formula & space group & functional & remark & result & experiment \\
\hline
LiSi2O3N & Pc & r²SCAN & - & shear modulus μ 57 GPa; E 132 GPa & - \\
HfZnN & P3m1, no. 156 & r²SCAN & - & formation enthalpy -1.2 eV/atom & - \\
TaMnBaO$_5$ & P-1, no. 2 & r2SCAN+U & - & cell volume per atom 13 Å³/atom & - \\
MgAuInSe2 & P-3 & r2SCAN+rVV10 & - & density ρ 7.13 g/cm^3; energy relative to the most stable decomposition products 75 meV/atom; E$_{coh}$ 3.52 eV/atom; density of states at the Fermi energy 0.14 per eV per atom & - \\
TaFe$_2$Ca$_2$N$_5$ & R-3m, no. 166 & r²SCAN & - & total magnetic moment per atom 0.0 μ_B/atom & - \\
Be$_4$ZnMgN$_4$ & P2/m, no. 10 & r²SCAN & - & density ρ 3.96 g/cm^3; energy relative to the most stable decomposition products 41 meV/atom; E$_{coh}$ 4.73 eV/atom & - \\
FeSe & P4/nmm, no. 129 & r²SCAN & - & incompressibility 19 GPa & bulk modulus 30 GPa (tetragonal, high-pressure X-ray diffraction) \\
ScSi$_2$O$_6$ & C2/c, no. 15 & r²SCAN & the magnetic order is undecided & maximum local magnetic moment 0.57 Bohr magnetons; net magnetization 0.05 T; energy change from FM to the most stable non-FM ordering 0.0 meV per magnetic atom & - \\